Computed values

Task: estimate the N12 result for Ag$_{2}$Ba$_{2}$S$_{2}$Se (C2/m) ((001)-plane biaxial strain: +3%).
Answer: volume 29.5 Å3/atom

Task: estimate the PET-OMAD-S+D3(BJ) (machine-learned potential) result for GeMg$_{2}$N$_{4}$Sn (Pc).
Answer: enthalpy of formation -0.67 eV atom⁻¹

Q: What does optB86b-vdW give for Si$_{2}$Ti$_{2}$V (P4/mbm) (+1% strain along [110], no Poisson relaxation)?
A: The theoretical E$_{gap}$ is 0.00 eV.

Q: What does HSE06+D3 give for In2SSe2 (R-3m) (remark: without LO-TO splitting)?
A: The highest Γ-point phonon frequency is 239 1/cm.

Task: estimate the HSE result for Br$_{3}$K$_{2}$Rb (P-3m1).
Answer: enthalpy of formation -1.93 eV atom⁻¹

Q: What does LDA give for Sc3Pd2Au (P4/mmm)?
A: The volume is 17.4 Å3/atom.

Task: estimate the PBEsol+D3 result for Ag$_{2}$Au$_{2}$Br$_{3}$Cl$_{5}$ (P1).
Answer: theoretical E$_{gap}$ 0.31 eV

Task: estimate the GGA-PBEsol result for Hf$_{2}$N (I4$_{1}$/amd).
Answer: density of states within about 0.2 eV of the Fermi energy 0.416 states/eV per atom

Task: estimate the MACE-MPA-0 (machine-learned potential) result for AuCu$_{5}$Ga$_{2}$ (I4/mmm).
Answer: lowest optical-branch frequency at the BZ center (negative for an imaginary mode) 62.34 1/cm

Q: What does GFN1-xTB (tight binding) give for Ge2Si (P-3m1) (-0.75% biaxial strain in the (0001) plane)?
A: The volume is 23.2 Å3/atom.

Q: What does PET-OMAD-S (machine-learned potential) give for AgBaBiSr (F-43m) ((111)-plane biaxial strain: +3%)?
A: The volume is 34.8 Å3/atom.

Task: estimate the rVV10 result for CuEu$_{2}$Zn (R3m).
Answer: lowest optical-branch frequency at the BZ center (negative for an imaginary mode) 57.30 1/cm

Task: estimate the r²SCAN result for Hf2TiN2 (R-3m) (+3.38% shear strain between [0001] and [1-100]) (remark: without LO-TO splitting).
Answer: highest Γ-point phonon frequency 521 1/cm

Q: What does SevenNet-0 (machine-learned potential) give for AlBCr$_{2}$ (P6$_{3}$/mmc) (+1.6% uniaxial deformation along [11-20])?
A: The lowest optical-branch frequency at the BZ center (negative for an imaginary mode) is 71.76 1/cm.

Experiment gives NiTi (phase not stated) a formation enthalpy of -67.8 kJ/mol (298 K).
Task: estimate the LDA result for orthorhombic B19 NiTi (remark: doubtful: it includes the strain energy of another functional's geometry).
Answer: enthalpy of formation -0.39 eV atom⁻¹

Task: estimate the vdW-DF-cx result for C$_{3}$GePb$_{3}$Sn (Amm2) (remark: doubtful: it includes the strain energy of another functional's geometry).
Answer: enthalpy of formation 1.24 eV atom⁻¹

Q: What does PET-OMat-S (machine-learned potential) give for AlGa$_{2}$InSb$_{4}$ (Amm2)?
A: The G$_{VRH}$ is 24.21 GPa, the aggregate Young's modulus Y (VRH) is 61.16 GPa, the frequency of the highest optical mode at Γ in the computed cell is 296.8 1/cm, the excess enthalpy over a mechanical mixture of Amm2 In$_{3}$AlSb$_{4}$ and Amm2 Ga$_{3}$AlSb$_{4}$ is 10.65 meV/atom, the ν (Hill average) is 0.263 and the hardness (Vickers, empirical estimate) is 3.656 GPa.

Task: estimate the PET-OMat-S (machine-learned potential) result for Ag$_{4}$Pb$_{2}$S$_{2}$SeTe$_{3}$ (P1).
Answer: G$_{VRH}$ 7.10 GPa, aggregate Young's modulus Y (VRH) 20.02 GPa, ν (Hill average) 0.410, isotropic aggregate V$_{P}$ 2.772 km s⁻¹, isotropic aggregate V$_{S}$ 1.081 km s⁻¹ and Debye temperature from elastic wave velocities 115.8 K

Task: estimate the r²SCAN result for CaF$_{4}$Hg (P4/mmm).
Answer: enthalpy of formation -2.93 eV atom⁻¹

Q: What does GGA-PBEsol give for CuPtSr$_{2}$ (R3m)?
A: The volumetric mass density is 5.821 g/cm3, the average nearest-neighbor distance ⟨d$_{NN}$⟩ is 2.820 Å, the a-axis lattice constant is 4.333 Å, the cell length c is 22.83 Å and the average distance from the Pt site to its 3 nearest neighbors is 2.502 Å.

Q: What does BEEF-vdW give for ZrPt3Si2 (P6/mmm)?
A: The lowest optical-branch frequency at the BZ center (negative for an imaginary mode) is -68.23 1/cm.

Task: estimate the PET-OMAD-S (machine-learned potential) result for GaInPd$_{2}$Ti$_{2}$ (P-6m2) (remark: without LO-TO splitting).
Answer: highest Γ-point phonon frequency 264 1/cm

Experiment gives unstrained Ca3O5Si (R3m) a volume of 13.10 Å³/atom (diffraction).
Task: estimate the GGA-PBEsol result for rhombohedral alite (Ca$_{3}$O$_{5}$Si) ((10-10)-plane biaxial strain: -1.2%).
Answer: volume 13.3 Å3/atom

Q: What does mBEEF give for Ni9Ga2Ge (P-3m1)?
A: The net spin moment is 0.21 μB/atom.